## ZnAl2Se3Te (space group P1, No. 1), Ag replacing Zn (AgZn), 1 out of 5
BLYP+D3(BJ) results
calculated width of the largest electronic gap close to E_F: 1.898 eV
calculated occupied-unoccupied gap: 0.034 eV

## gallium cobalt nitride (Ga7CoN8) (space group P4/mmm, No. 123), two solute atoms far from each other
HSE06 results
remark: doubtful: a hybrid seldom loses a moment, so this one has probably kept a false state from its start
calculated width of the largest electronic gap close to E_F: 1.053 eV
calculated occupied-unoccupied gap: 1.053 eV
net μ_spin per cell: 0.000 μB
maximum local spin moment: 0.004 μB

## stannite-type CCdTS
HSE06 results
remark: doubtful
calculated width of the largest electronic gap close to E_F: 1.106 eV
experiment: band gap 1.38 eV

## Cu2CdSnSSe3 (space group Cm, No. 8), Cl replacing Se (ClSe) (site 2 of 2), 1 out of 12
HSE06 results
remark: doubtful
calculated width of the largest electronic gap close to E_F: 0.434 eV

## MgCd2Se3 (space group C2/m), Tl substituting for Cd (site 1 of 3), 1 in 12
r2SCAN results
remark: doubtful: the k-points may have missed a band edge, or a crossing of bands
calculated width of the largest electronic gap close to E_F: 0.737 eV

## ordered AgAlS0.5Te1.5 (space group C2, No. 5), Sb replacing S (SbS), 1 out of 6
PBEsol results
calculated width of the largest electronic gap close to E_F: 0.764 eV
calculated occupied-unoccupied gap: 0.000 eV

## silicon carbide (space group P3m1, No. 156), Rh replacing Si (RhSi) (site 5 of 5), 1 out of 20
HSE06 results
remark: doubtful: the moment doesn't fit the electron count, so bands are partly filled on this k-mesh
calculated width of the largest electronic gap close to E_F: 1.171 eV
calculated occupied-unoccupied gap: 0.000 eV
net μ_spin per cell: 0.500 μB
maximum local spin moment: 0.307 μB
experiment: undoped SiC (4H, P63mc): band gap 3.23 eV (300 K)

## dicalcium aluminate (space group Fmmm, No. 69), Ga replacing Al (GaAl) (4-fold site), 1 out of 8
HSEsol results
calculated width of the largest electronic gap close to E_F: 4.807 eV
calculated occupied-unoccupied gap: 4.807 eV